At the TM level, Sn₂Ag₃Ni₃ (space group No. 187) shows a calculated band gap of 0.00 eV.
At the mTASK level, Ga2S2Se (space group Cc) shows a calculated band gap of 3.33 eV.
According to PBEsol, Cd3Mg2Te5 (space group R3m) has a calculated band gap of 1.06 eV. Experimentally, Cd0.6Mg0.4Te (alloy, F-43m) has a band gap of 2.35 eV (film, 5 K).
At the PBEsol+DMFT level, CrInO₂ (space group No. 166) ((112̄0) plane strained biaxially by +1.5%) shows a calculated band gap of 0.00 eV.
At the DD-r2SCANH level, dipotassium tetrachlorozincate (space group No. 139) shows a calculated band gap of 6.90 eV.
According to PBE0+SOC, RbIn4I5 (space group I4/m) (+2.25% biaxial strain in the (001) plane, other dimensions held) has a calculated band gap of 3.15 eV.
According to HSEsol, wurtzite zinc monoxide has a calculated band gap of 2.37 eV. Experimentally, ZnO (P63mc) has a band gap of 3.2 eV (wurtzite).
At the HSE12+SOC level, Al₃Ir₄W (space group No. 123) (using the WCu₄Al₃ cell parameters) (remark: doubtful: it relaxed to a cell whose proportions differ from the given one's by over 8%) shows a calculated band gap of 0.00 eV.
According to HSEsol, BiGa₂Ir₄Nb₄Sb (space group No. 82) has a calculated band gap of 1.02 eV.
According to HSE06, MgCaPH (space group No. 166) has a calculated band gap of 2.05 eV.
At the LDA level, BaSrAu4Ag2Zn4 (space group C2/m) shows a calculated band gap of 0.00 eV.
According to HSEsol, AgPdY₂ (space group No. 225) has a calculated band gap of 0.00 eV.
At the r2SCAN level, HgZnMgO₃ (space group No. 10) (under uniaxial strain of +2% in the [001] direction, other dimensions fixed) (remark: doubtful: two programs disagree under PBEsol) shows a calculated band gap of 1.28 eV.
According to M11, Ca₂SbI (space group No. 166) has a calculated band gap of 5.99 eV.
According to HSE12, W₅V₃ (space group No. 229) has a calculated band gap of 0.00 eV.
At the HSE06 level, WPd2Ag (space group P4/mmm) (+1.5% biaxial strain in the (001) plane, other dimensions held) shows a calculated band gap of 0.00 eV.
According to r2SCANh+SOC, Ca₃SrTe₂S₂ (space group No. 65) ((001) plane strained biaxially by -1.5%) has a calculated band gap of 2.53 eV.
According to r2SCAN, Nb₄CN (space group No. 119) has a calculated band gap of 0.00 eV.
At the revTPSS level, SnTaV₂ (space group No. 63) ((001) plane strained biaxially by -0.75%) shows a calculated band gap of 0.00 eV.
According to LDA, AlGa₅N₅As (space group No. 156) has a calculated band gap of 0.00 eV.
At the GW (G₀W₀@r2SCAN) level, cubic barium silicide (+1% strain applied along the [001] axis) (remark: doubtful) shows a calculated band gap of 0.31 eV. When unstrained BaSi2 (orthorhombic, BaSi2 type, Pnma) is measured, the band gap is 1.3 eV (300 K, indirect; one of two listed values).
At the LDA level, Zn₅HgMg₂S₈ (space group No. 156) shows a calculated band gap of 0.99 eV.
At the PBEsol0 level, Be2Zn3CdSe2Te4 (space group C2) (+1% uniaxial strain along [100]) shows a calculated band gap of 2.65 eV.
According to r2SCAN+SOC, Rb2ThAu2Se4 (space group C2/m) has a calculated band gap of 1.22 eV.
At the GW (G₀W₀@HSE06) level, B₂AsSb (space group No. 160) (using the B₂PSb cell parameters) shows a calculated band gap of 1.24 eV.
According to PBEsol, Cd2MgS2Te (space group Imm2) has a calculated band gap of 0.89 eV.
At the LC-ωPBE level, silicon(IV) selenide (space group No. 122) (using the SiS₂ cell parameters) shows a calculated band gap of 6.99 eV. In the lab, unstrained SiSe2 (phase not stated) shows a band gap of 2.4 eV.
According to LDA, Si₄CGe₃ (space group No. 156) has a calculated band gap of 0.00 eV.
According to HSE12s+SOC, Ga₃BP₃Bi (space group No. 38) has a calculated band gap of 0.65 eV.
At the GW (G₀W₀@HSE06) level, Te₂Se (space group No. 160) ((0001) plane strained biaxially by +2.4%) shows a calculated band gap of 0.51 eV.
According to HSE06, CdZnSSe (space group R3m) (on the lattice of HgZnSSe) has a calculated band gap of 2.16 eV. Experiment gives Cd0.5Zn0.5S0.5Se0.5 (wurtzite, P63mc) a band gap of 2.43 eV (film, 300 K, optical transmission).
At the DSH level, CsHF (space group No. 12) shows a calculated band gap of 10.92 eV.